First-principles data

PBE+D3(BJ) predicts that MoSSe (P3m1, No. 156) has an energy of formation of -0.83 eV per atom. PBEsol predicts that HfNb4C5 (R-3m) has an energy of formation of -0.72 eV per atom. PET-OMat-S (machine-learned potential) predicts that SnGe3Br8 (P-6m2, No. 187) (remark: doubtful: it includes the strain energy of another functional's geometry) has an energy of formation of -0.66 eV per atom. rev-vdW-DF2 predicts that willemite-II silicon nitride has an energy of formation of -1.13 eV per atom. Experiment gives Si3N4 (P63) a formation enthalpy of -828 kJ/mol (powder, 298.15 K, fluorine combustion calorimetry).